DFT results

6H-ZnS, -1% biaxial strain in the (10-10) plane by Stillinger-Weber (force field) => cell volume per atom 19.6 Å³ per atom [observed: unstrained ZnS (8-layer polytype, P63mc): volume 19.71 Å³/atom (diffraction)]
Ti<sub>2</sub>MoGe<sub>6</sub> [C222], +0.5% biaxial strain in the (001) plane by HSE06 => cell volume per atom 15.4 Å³ per atom
Rh<sub>2</sub>CuAl [P2/m] by OFR2 => density of states within about 0.2 eV of the Fermi energy 0.604 states/eV per atom
SrYCuS<sub>2</sub>Se [Cmcm] by r2SCAN => lattice parameter a 3.975 Å, length of lattice vector b 13.29 Å, c lattice constant 10.51 Å, D<sub>calc</sub> 4.583 g/cc, average nearest-neighbor distance 2.540 Å
C<sub>16</sub>H<sub>10</sub>O<sub>4</sub>S<sub>10</sub> [P-1] by rVV10 (remark: without LO-TO splitting) => highest-frequency Γ mode without LO–TO splitting 3093 cm⁻¹
BaSrNiSbO<sub>6</sub> [F-43m], +2% biaxial strain in the (001) plane by PBEsol => cell volume per atom 12.7 Å³ per atom
Pd2AuAgSn4 [P-3m1] by PBEsol => cell volume per atom 21.0 Å³ per atom
NaCuMnSe2 [Cm], +1.6% biaxial strain in the (001) plane by r2SCAN => longest Cu bond length in the first coordination shell 2.949 Å, (001) out-of-plane strain -1.159 %
Cd<sub>2</sub>ZnS<sub>2</sub>Se [P3m1], at 1.5 GPa by PBEsol => average electron effective mass 0.10 m₀
Rh [R-3m], at 4.5 GPa by WC => density of states within about 0.2 eV of the Fermi energy 1.506 states/eV per atom, ⟨v<sub>F</sub>⟩ 4.057 10⁵ m/s
PbBr<sub>2</sub> [Pnma], on the lattice of PbCl2 by HSE06 => calculated band-gap energy 4.00 eV
HfNi<sub>2</sub>As<sub>2</sub> [I4/mmm] by PBEsol+DMFT => maximum long-time d-shell magnetic moment in the paramagnetic phase 0.048 Bohr magnetons, maximum instantaneous local moment of a d shell 0.965 Bohr magnetons, quasiparticle mass enhancement 1.172
SrMgZnF<sub>6</sub> [P312], +0.5% biaxial strain in the (0001) plane by DSH => calculated band-gap energy 11.85 eV
K<sub>2</sub>CdSiTe<sub>4</sub> [Fmm2] by HSE06 => cell volume per atom 33.8 Å³ per atom
Sr<sub>2</sub>HfTiO<sub>6</sub> [P4/mmm], at 7.5 GPa by G0W0+BSE => reflectivity at 589 nm 14.27 %, n(589 nm) 2.214
Co<sub>2</sub>PtCu<sub>4</sub> [Imm2] by BEEF-vdW => magnetic moment 0.51 μB/atom
Al6Pt2CoRu [P3m1] by SevenNet-0 (machine-learned potential) => bulk modulus B<sub>0</sub> 140 GPa
Cs4CdZnGe2 [C2/m], +3% biaxial strain in the (001) plane by r²SCANh => calculated lowest direct bandgap 0.933 eV
ZrSiS4 [I41/a] by PBEsol => average electron effective mass 0.40 m₀
Ga3AlNP3 [R3m] by r2SCAN => calculated band-gap energy 0.00 eV
Pd<sub>6</sub>Cu [R-3] by GFN1-xTB (tight binding) => cell volume per atom 15.4 Å³ per atom
rutile MoO<sub>2</sub> by PBEsol+DMFT => maximum long-time d-shell magnetic moment in the paramagnetic phase 1.625 Bohr magnetons, maximum instantaneous local moment of a d shell 2.121 Bohr magnetons
ZrMo2C2 [Immm] by r²SCAN+SOC => cell volume per atom 13.4 Å³ per atom
HfMn<sub>2</sub>Hg<sub>3</sub> [P4/mmm] by HLE17 => calculated band-gap energy 0.00 eV